Calculated properties

SevenNet-l3i5 (machine-learned potential) run on Bi₂P₂Sc₃Ti in P3m1 finished: formation energy = -1.0 eV per atom
SevenNet-l3i5 (machine-learned potential) run on Mg₃O₈Sn₂Zn in R3̄m finished: volume = 12 Å³ per atom
LAK run on NSi₂Sr₆ in Fm3̄m (remark: doubtful: it includes the strain energy of another functional's geometry) finished: formation energy = -0.4 eV per atom
BLYP run on Cd₂SeTe₅Zn₄ in Cm finished: hole mass (harmonic mean over directions) = 0.183 m_e
DFT-PBEsol run on L12 Ni₃Pt in Pm3̄m, +1.5% isotropic strain within the (001) plane finished: volume = 12 Å³ per atom
DFT-PBEsol run on Al₂GaN₄Sc in P4̄2m finished: electron effective mass = 0.31 electron masses
r²SCAN+rVV10 run on SrCaCuGa in R3m finished: formation energy = -0.3 eV per atom
DFT-r2SCAN run on PRbZn in P6₃/mmc finished: volume = 26 Å³ per atom
WC run on tetragonal CoRh₂Sb finished: magnetic moment = 0.5 μB per atom; vs lab value: saturation moment per atom = 0.65 μB (tetragonal D0_22 Heusler, single crystal, 2 K, magnetometry)
DFT-HSE06 run on CN₃VW₃ in P6̄m2 (remark: doubtful: it includes the strain energy of another functional's geometry) finished: formation energy = -0.5 eV per atom
DFT-r2SCAN run on Al₃Ge₂Mg₃Zn in P6̄2m finished: formation energy = -0.1 eV per atom
MACE-MPA-0 (machine-learned potential) run on LaMn₃Ti₂ in P4/mmm finished: lowest optical phonon at the zone centre (negative if imaginary) = 53.78 cm⁻¹
PET-MAD-S 1.6 (machine-learned potential) run on BaN₂Ti in I4̄2d finished: formation energy = -1.5 eV per atom
PET-OMat-S (machine-learned potential) run on B₃P₂Sb in Imm2, under uniaxial strain of +2.4% in the [100] direction finished: volume = 14 Å³ per atom
PBEsol+D3(BJ) run on AlGaHgSeTe₃ in P1 finished: hole mass (harmonic mean over directions) = 0.285 m_e
PET-MAD-S 1.6 (machine-learned potential) run on BiPbSbZn in Cc finished: elastic Debye temperature = 158.2 K